Calculated properties

Pt2TaHfSi2 (Pmn21, No. 31) by PET-OMAD-S (machine-learned potential) → bulk modulus B_0 207 GPa
AlIn3P4 (I-42m, No. 121) by hybrid DFT (HSE06) → computed largest gap near E_F 2.087 eV, computed energy gap between occupied and unoccupied states 2.087 eV; vs lab value: AlIn3P4 (alloy, P63mc): band gap 2.05 eV (nanostructure, 300 K, cathodoluminescence)
Mg3PdGa2Al3 (P-62m) by DFT (PBEsol) → atomic volume 17.8 A^3/atom
orthorhombic dibarium silicate by SevenNet-0 (machine-learned potential) → ΔE_f -3.02 eV/atom; vs lab value: formation enthalpy -2284.9 kJ/mol (298 K)
ZnCuBa2 (P63/mmc, No. 194), (10-10)-oriented surface, thickness t = 3.9 Å by hybrid DFT (HSE06) → computed band gap 0.00 eV
plumboselite (Pb3SeO5) (Cmc21, No. 36), ultrathin sheet, 1-layer by rVV10 → ΔE_f -1.06 eV/atom
WVAsP (Pmn21, No. 31) by DFT (LDA) (remark: doubtful: it includes the strain energy of another functional's geometry) → ΔE_f -0.48 eV/atom
NbSn2S6, Al substituting for Sn in a sheet, 1 in 8 by DFT (PBEsol) → density of states within about 0.4 eV of the Fermi energy 0.228 states/eV per atom